[diffusion Monte Carlo on cohesion (with LDA's fixed nodes)] silica (SiO2) in P3121: cohesive energy by diffusion Monte Carlo = 6.49 eV per atom; vs measured: cohesive energy 6.41 eV per atom (α-quartz)
[diffusion Monte Carlo on cohesion (with LDA's fixed nodes)] N3PSi in Cc: cohesive energy by diffusion Monte Carlo = 5.34 eV per atom
[diffusion Monte Carlo on cohesion (with LDA's fixed nodes)] BrCNa2 in Immm: cohesive energy by diffusion Monte Carlo = 3.59 eV per atom
[diffusion Monte Carlo on cohesion (with LDA's fixed nodes)] scandium oxide (Sc2O3) in R-3c: cohesive energy by diffusion Monte Carlo = 7.02 eV per atom; vs measured: Sc2O3 (Ia-3): cohesive energy 7.03 eV per atom (with the zero-point motion left in, extrapolated to 0 K, from enthalpies of formation and atomisation)